{"formula": "trigonal Ba1 O8 Pd1 V2", "sg": "P-3, #147", "case": "+2% biaxial strain in the (11-20) plane, other dimensions held", "xc": "DD-RSH-CAM", "calculated lowest direct band-gap energy E_dir [eV]": 4.586}
{"formula": "orthorhombic Ag1 I5 Na4", "sg": "Immm, #71", "xc": "HSE06 hybrid DFT", "calculated lowest direct band-gap energy E_dir [eV]": 3.598}
{"formula": "rhombohedral Ge1 Pt2 Si1 Ti2", "sg": "R3m, #160", "case": "-3% biaxial strain in the (0001) plane, other dimensions held", "xc": "DSH+SOC", "calculated lowest direct band-gap energy E_dir [eV]": 1.972}
{"formula": "tetragonal Cd1 Mg2 S5 Zn2", "sg": "I-4m2, #119", "case": "+1.5% biaxial strain in the (001) plane", "xc": "DD-RSH-CAM", "calculated lowest direct band-gap energy E_dir [eV]": 4.074}
{"formula": "In2Al3As3P2", "sg": "Imm2", "case": "at 4 GPa", "xc": "optB88-vdW", "calculated lowest direct band-gap energy E_dir [eV]": 1.268}
{"formula": "orthorhombic Ga2 Ru1", "sg": "Fddd, #70", "case": "at 1.5 GPa", "xc": "revPBE0", "calculated lowest direct band-gap energy E_dir [eV]": 2.149}
{"formula": "Ge2Si", "sg": "P-3m1", "xc": "GFN1-xTB (tight binding)", "remark": "doubtful: the gap is so narrow that the bands may be crossed or inverted", "calculated lowest direct band-gap energy E_dir [eV]": 0.053}
{"formula": "ScGa2AlO6", "sg": "R-3", "xc": "GW (G0W0@HSE06)", "calculated lowest direct band-gap energy E_dir [eV]": 6.644}
{"formula": "MgCu2SiSe4", "sg": "Pmn21", "case": "+6.75% shear strain between [010] and [100]", "xc": "B3LYP", "calculated lowest direct band-gap energy E_dir [eV]": 2.397}
{"formula": "alpha-cristobalite silica", "sg": "P41212, #92", "case": "+2% biaxial strain in the (100) plane", "xc": "DFT (PBEsol)", "calculated lowest direct band-gap energy E_dir [eV]": 5.520, "experiment": "unstrained SiO2 (P42/mnm): optical gap = 8.75 eV (single crystal, 290 K, optical absorption threshold)"}
{"formula": "trigonal Ge1 Si1 Sn1", "sg": "P3m1, #156", "xc": "HISS+SOC", "calculated lowest direct band-gap energy E_dir [eV]": 0.190}
{"formula": "trigonal As1 In4 P3", "sg": "P3m1, #156", "case": "+1.6% uniaxial strain along [0001]", "xc": "HSE06 hybrid DFT", "calculated lowest direct band-gap energy E_dir [eV]": 0.908, "strain energy [meV per atom]": 2.421, "applied uniaxial stress (σ > 0 for tension) [GPa]": 1.840}